r2SCAN+rVV10 run on VCu2Te3 in P21/m finished: sizes of spin moments (with spin-orbit coupling, V) = 1.74 μB
r²SCAN run on NpRa2NaO6 in Fm-3m finished: highest NQR line (O) = 0.422 MHz
r2SCAN+rVV10 run on CsMnP in P4/nmm finished: field gradient Vzz (Cs) = 0.82 ×10²¹ V/m², field gradient's asymmetry (Cs) = 0.00, quadrupole coupling size (Cs) = 0.068 MHz, highest NQR line (Cs) = 0.015 MHz, field gradient Vzz (Mn) = 3.10 ×10²¹ V/m², field gradient's asymmetry (Mn) = 0.00
r²SCAN run on Co9GdSi4 in I4/mcm finished: shear modulus = 75.4 GPa, Young's modulus = 201 GPa, Poisson ratio = 0.33, density = 7.85 g/cm³, hydrostatic bulk modulus = 199 GPa, universal anisotropy index = 0.60
r2SCAN+rVV10 shifted to the HSE06 gap run on SnBiCsBr6 in P312 finished: refractive index at long wavelengths = 2.01, electronic permittivity = 4.05, refractive index at 589 nm = 2.11, birefringence at long wavelengths = 0.007, birefringence at 589 nm = 0.013, Abbe number = 13
r2SCAN+rVV10 run on BaO10 in P4/mcc finished: field gradient Vzz (Ba) = 6.18 ×10²¹ V/m², field gradient's asymmetry (Ba) = 0.00, quadrupole coupling size (Ba) = 35.3 MHz, highest NQR line (Ba) = 17.6 MHz
r2SCAN+rVV10 shifted to the HSE06 gap run on GaIn2TlBr4 in P2/m finished: refractive index at long wavelengths = 2.41, electronic permittivity = 5.79, refractive index at 589 nm = 2.73, birefringence at long wavelengths = 0.004, birefringence at 589 nm = 0.017, onset of direct absorption at 1 per μm = 1.93 eV
r²SCAN run on YRu2Sb2 in I4/mmm finished: states at the Fermi level = 0.44 per eV per atom
r²SCAN run on AlCaPO in Pmc21 finished: field gradient Vzz (Ca) = -2.95 ×10²¹ V/m², field gradient's asymmetry (Ca) = 0.26, quadrupole coupling size (Ca) = 2.92 MHz, highest NQR line (Ca) = 0.621 MHz, field gradient Vzz (Al) = 1.73 ×10²¹ V/m², field gradient's asymmetry (Al) = 0.13
r²SCAN run on ZnAu2AgCa2 in Ibam finished: shear modulus = 19.6 GPa, Young's modulus = 53.2 GPa, Poisson ratio = 0.36, density = 8.05 g/cm³, hydrostatic bulk modulus = 59.9 GPa, universal anisotropy index = 0.32
r²SCAN run on Ba8RhPdAg2 in P2/m finished: resistivity times mean free path along worst axis = 64.0 ×10⁻¹⁶ Ω m²
HSE06 run on Sr2CuWO6 in I4/mmm finished: sizes of the largest moments within atomic spheres (Cu) = 0.79 μB; vs expt.: Sr2CuWO6 (I4/m): ordered moment 0.57 μB (for Cu, 3 K, high-flux neutron powder diffraction)
r²SCAN run on PdZnF4 in C2/c finished: electron density of states mass = 11 m_e, effective density of conduction states at 300 K = 8.8e+20 per cm³, distance to the next conduction band of its spin = 0.00 eV, hole mass = 21 m_e, hole density of states mass = 16 m_e, effective density of valence states at 300 K = 1.6e+21 per cm³
r²SCAN run on RhSr3NaO6 in R-3c finished: volume = 13.9 Å³/atom
r2SCAN+rVV10 run on Ca2LaIr in Cmcm finished: states at the Fermi level = 0.46 per eV per atom
r²SCAN run on C4H5CdN2O4P in P21/c finished: r2SCAN gap without the coupling = 2.84 eV
HSE06 run on Fe2TmO4 in C2/m (remark: 4f levels left out) finished: calculated band gap = 0.86 eV
r²SCAN run on PtLa2CaO6 in P21/c finished: field gradient Vzz (Ca) = -0.62 ×10²¹ V/m², field gradient's asymmetry (Ca) = 0.49, quadrupole coupling size (Ca) = 0.610 MHz, highest NQR line (Ca) = 0.128 MHz, field gradient Vzz (La) = -12.7 ×10²¹ V/m², field gradient's asymmetry (La) = 0.26
r2SCAN+SOC run on AgPS3 in P42/mnm finished: valence spin splitting = 0.00 meV, valence spin splitting coefficient α = 0.00 eV Å, conduction spin splitting = 0.00 meV, conduction spin splitting coefficient α = 0.00 eV Å
r²SCAN run on PrB4 in P4/mbm finished: states at the Fermi level per eV per atom of its element (Pr 5d) = 0.21, states at the Fermi level per eV per atom of its element (B 2p) = 0.054
r²SCAN run on Cr2Y2Ge2C in C2/m finished: formation energy = -0.60 eV/atom
r²SCAN run on Ru2Nb3Ta2 in C2/m finished: plasma frequency = 4.65 eV, rms Fermi velocity = 5.25 ×10⁵ m/s, resistivity times mean free path = 13.1 ×10⁻¹⁶ Ω m², lowest plasma frequency = 4.36 eV, highest plasma frequency = 4.81 eV, resistivity times mean free path along best axis = 12.2 ×10⁻¹⁶ Ω m²
r²SCAN run on PuGeF6 in Fm-3m finished: mean electron effective mass = 18.00 m_e
r2SCAN+rVV10 run on Sc4SbTe4 in C2/m finished: mean Bader charge (Sc) = 1.63 e, mean Bader charge (Sb) = -1.66 e, mean Bader charge (Te) = -1.21 e